* CdSnSb2 (space group P21/c): r2SCAN+rVV10 average volume per atom 32.0 Å3/atom
* Mn13O16(PO4)2 (space group I212121): r2SCAN+U average volume per atom 10.7 Å3/atom
* orthorhombic HfMo2O6 (space group No. 60): DFT-r2SCAN average volume per atom 11.4 Å3/atom
* orthorhombic AgNiPS4 (space group No. 33): r2SCAN+rVV10 average volume per atom 20.8 Å3/atom
* monoclinic Zr(HPO4)F2 (space group No. 3): r2SCAN+rVV10 average volume per atom 11.4 Å3/atom
* tetragonal MnFe2B2 (space group No. 127): DFT-r2SCAN average volume per atom 8.9 Å3/atom
* monoclinic Sn2GeO4 (space group No. 4): r2SCAN+rVV10 average volume per atom 13.4 Å3/atom
* trigonal VTe2 (space group No. 164): r2SCAN+D4 average volume per atom 26.2 Å3/atom [experimental value: VTe2 (C2/m): volume 24.47 Å³/atom (diffraction)]
* monoclinic Mg3O2(TeO3) (space group No. 4): r2SCAN+rVV10 average volume per atom 12.3 Å3/atom
* Ruddlesden-Popper Sr2TiO4: DFT-r2SCAN average volume per atom 13.6 Å3/atom [experimental value: volume 13.58 Å³/atom (diffraction)]
* rhombohedral AgHgSe2 (space group No. 166): r2SCAN+rVV10 average volume per atom 21.6 Å3/atom
* FePd2Be3 (space group P4/mmm): DFT-r2SCAN average volume per atom 10.7 Å3/atom
* monoclinic CrVSiO5 (space group No. 15): DFT-r2SCAN average volume per atom 11.0 Å3/atom
* Pd3Ge (space group I4/mmm): DFT-r2SCAN average volume per atom 14.7 Å3/atom
* orthorhombic Sr4ON2 (space group No. 62): DFT-r2SCAN average volume per atom 19.9 Å3/atom
* monoclinic PdSO4 (space group No. 15): DFT-r2SCAN average volume per atom 14.2 Å3/atom
* monoclinic Mg3Au2Al5 (space group No. 12): DFT-r2SCAN average volume per atom 18.4 Å3/atom
* Al2(CN2)3 (space group R-3c): r2SCAN+rVV10 average volume per atom 10.5 Å3/atom
* tetragonal FeCoIr2 (space group No. 119): DFT-r2SCAN average volume per atom 12.9 Å3/atom
* cubic CaAuSb (space group No. 216): r2SCAN+rVV10 average volume per atom 25.4 Å3/atom [experimental value: CaAuSb (P63/mmc): volume 23.85 Å³/atom (diffraction)]
* SiO2 (space group Pnma): DFT-r2SCAN average volume per atom 8.4 Å3/atom [experimental value: SiO2 (P3121): volume 12.62 Å³/atom (diffraction)]
* monoclinic CuRuO3 (space group No. 10): DFT-r2SCAN average volume per atom 10.8 Å3/atom
* monoclinic GeSe3 (space group No. 9): r2SCAN+rVV10 average volume per atom 27.3 Å3/atom
* triclinic NiPd2O5 (space group No. 2): r2SCAN+U average volume per atom 10.4 Å3/atom
* tetragonal TaV3Al12 (space group No. 136): DFT-r2SCAN average volume per atom 14.8 Å3/atom
* monoclinic Ca2PtGeP4 (space group No. 13): DFT-r2SCAN average volume per atom 20.8 Å3/atom
* orthorhombic Ba3MgO4 (space group No. 47): DFT-r2SCAN average volume per atom 18.6 Å3/atom
* orthorhombic BaYCuO3 (space group No. 62): DFT-r2SCAN average volume per atom 17.8 Å3/atom
* trigonal Cu7V2O6 (space group No. 147): r2SCAN+U average volume per atom 10.6 Å3/atom
* monoclinic Mo2NiPt3 (space group No. 8): DFT-r2SCAN average volume per atom 14.4 Å3/atom
* tetragonal Cu2Ru2O5 (space group No. 123): DFT-r2SCAN average volume per atom 13.2 Å3/atom
* CrAg (space group C2/m): DFT-r2SCAN average volume per atom 16.1 Å3/atom